DFT results

MACE-MPA-0 (machine-learned potential) run on TaVC (P3m1) finished: mean atomic volume = 12.6 A^3/atom
SevenNet-l3i5 (machine-learned potential) run on cubic perovskite RbMgF3 (Pm-3m), neutral Rb vacancy, 35-atom cell, from the pure elements finished: ΔEf = 5.20 eV
WC run on Ba₂FeNbO₆ (P4/mmm), La-for-Ba substitution, x_La = 12.5% (remark: not the ground state) finished: density of states within about 0.4 eV of the Fermi energy = 0.228 states/eV per atom, spin polarization ratio near the Fermi energy = -43.18 %, total spin moment per cell = 16.24 μ_B, maximum local spin moment = 3.439 μ_B
r²SCAN run on NbVO₅ (Cm), (010)-oriented surface, 7.4 Å thin film finished: surface formation energy = 0.52 J m⁻²
DFT-LDA run on α-FeF₃, Cl-for-F substitution, site fraction 1/24 (remark: not the ground state) finished: total spin moment per cell = 39.99 μ_B, maximum local spin moment = 4.330 μ_B
GGA-PBE run on ordered W₀.₅Mo₀.₅ (Cmmm), (100)-oriented surface, 7.9 Å thin film finished: density of states within about 0.2 eV of the Fermi energy = 1.285 states/eV per atom
HSE06@PBE run on CdH2O2 (P-3m1), sheet, 2 layers finished: ionization potential = 5.61 eV
HSE06@PBE run on SnSSe (Cm), two-dimensional structure, number of layers: 1 (remark: doubtful) finished: E_vac − E_CBM = 5.06 eV
r²SCAN run on Sr₃HfTaNbO₉ (Amm2) finished: mean nearest-neighbour (NN) distance of tantalum for a coordination number of 6 = 2.009 Å
HSE06@PBE run on MoSeTe (C2/m), sheet, 2 layers finished: E_vac − E_CBM = 3.62 eV
GGA-PBEsol run on TiNbB4 (Immm) finished: density of states within about 0.4 eV of the Fermi energy = 0.241 states/eV per atom, Drude plasma energy ħω_p averaged over directions = 6.648 eV, ρ × λ (directional average) = 8.918 10⁻¹⁶ Ω m², energy relative to the composition-weighted average of TiB₂ and NbB₂ in their P6/mmm forms = -16.50 meV/atom
r²SCAN run on ordered In₀.₅Ga₀.₅As₀.₅Sb₀.₅ (P3m1), (11-20)-oriented surface, 8.6 Å thin film finished: ionization potential = 5.05 eV
GGA-PBEsol run on W₂CrMoO₁₂ (Pmm2) finished: theoretical Eg = 0.00 eV
MACE-MPA-0+D3(BJ) (machine-learned potential) run on ordered Mg₀.₂₅Zn₀.₇₅O (Cm), (010)-oriented surface, 6.5 Å thin film finished: surface formation energy = 1.34 J m⁻²
GGA-PBE run on YScIn₂N₄ (Pmm2) finished: theoretical Eg = 1.31 eV
HSE06@PBE run on Al₆P₂As₃Sb (Cm), (010)-oriented surface, 12.1 Å thin film finished: E_vac − E_CBM = 3.54 eV
r²SCAN0 run on CdCl2-type NiCl₂, two-dimensional structure, layer count 3 finished: maximum local spin moment = 1.724 μ_B
GGA-PBE run on ordered In₀.₅Al₀.₅P (P-4m2), Sn-for-In substitution, site fraction 1/8 finished: cell parameter a = 4.038 Å, unit-cell parameter c = 5.775 Å, average distance from the impurity site to the 4 nearest atoms = 2.596 Å, relative variation of the volume per atom = 0.428 %
HSE06@PBE run on SiSn (P63/mmc), (0001) surface, 13.8 Å film, hydrogen-capped finished: ionization potential = 4.81 eV
GGA-PBEsol run on Nb₃C₂I (P-3m1), neutral antisite I on the Nb sublattice (6-fold site), vs. pure elements, 24 atoms/cell (remark: doubtful) finished: ΔEf = 10.23 eV
AM05 run on Pt₃Zn₃Al₂ (Pm), neutral antisite Pt on the Al sublattice (13-fold site), vs. pure elements, 32 atoms/cell (remark: doubtful: it includes the strain energy of another functional's geometry) finished: ΔEf = 0.77 eV
WC run on LiCoF₄ (P2₁/c), (010)-oriented surface, 4.8 Å thin film (remark: not the ground state) finished: total magnetic moment per atom = 0.67 μ_B/atom
revPBE run on VO2(B) (C2/m), (001) surface, 6.2 Å film finished: work function Φ = 4.14 eV; vs experiment: VO2 (P21/c): work function = 4.81 eV
GGA-PBE run on ordered Sn₀.₅Si₀.₅C (P3m1), (11-20)-oriented surface, 6.7 Å thin film finished: E_vac − E_CBM = 4.28 eV
DFT-LDA run on Pd₇Se₂ (P2₁/c), (010)-oriented surface, 5.3 Å thin film finished: theoretical Eg = 0.00 eV
PW91 run on zinc-blende Si₀.₅Ge₀.₅ (remark: doubtful: it includes the strain energy of another functional's geometry) finished: enthalpy of formation = 0.03 eV per atom
GGA-PBE run on Au (Fm-3m), (111) surface, 9.4 Å film (remark: doubtful: it includes the strain energy of another functional's geometry) finished: surface formation energy = 1.02 J m⁻²; vs experiment: Au (fcc, Fm-3m): mean surface energy = 1.4 J/m² (solid surface tension)
r²SCAN run on tetragonal PdS, neutral Pd vacancy (site 2 of 3), supercell size: 32 atoms finished: average outward relaxation of the first-neighbor shell around the defect = 0.029 Å, maximum displacement of a host atom from its unrelaxed position = 0.054 Å
GGA-PBE run on CoNiCu (P3m1), (11-20) surface, 6.3 Å film finished: mean nearest-neighbor separation = 2.402 Å, distance between the top and bottom atomic planes of the slab = 5.013 Å, minimum nearest-neighbour distance = 2.323 Å
GGA-PBEsol run on wurtzite ZnO (P6₃mc), (10-10)-oriented surface, 8.4 Å thin film finished: E_vac − E_CBM = 4.86 eV; vs experiment: electron affinity = 4.6 eV ((10-10) face)
GGA-PBE run on YTe (P6₃/mmc) finished: mean atomic volume = 29.5 A^3/atom; vs experiment: YTe (Fm-3m): volume = 28.30 Å³/atom (diffraction)
AM05 run on ordered NbW₀.₅Mo₀.₅ (P2/m), Sc-for-Nb substitution, x_Sc = 6.25% finished: density of states within about 0.4 eV of the Fermi energy = 0.761 states/eV per atom